First-principles data

When CsCl-type ScCd is calculated with DFT-r2SCAN, the mean atomic volume is 21.8 A^3/atom. When orthorhombic YInN2 [Pna2_1] is calculated with DFT-HSE06, the mean atomic volume is 16.6 A^3/atom. When Hf2TaC2 [C2/c] is calculated with DFT-r2SCAN, the mean atomic volume is 14.3 A^3/atom. When NaSr8Mn15Sb16 [Cm] is calculated with r2SCAN+rVV10, the mean atomic volume is 28.0 A^3/atom. We ran DFT-r2SCAN on Bi2MgO6 [P42/mnm] and found that its mean atomic volume is 12.7 A^3/atom. When tetragonal NaMgN [P4/nmm] is calculated with DFT-r2SCAN, the mean atomic volume is 13.5 A^3/atom. When monoclinic SrWN3 [P2_1/c] is calculated with DFT-HSE06, the mean atomic volume is 14.8 A^3/atom. When hexagonal PtSn is calculated with DFT-r2SCAN, the mean atomic volume is 20.3 A^3/atom. Experiment gives PtSn (P63/mmc) a volume of 19.91 Å³/atom (diffraction).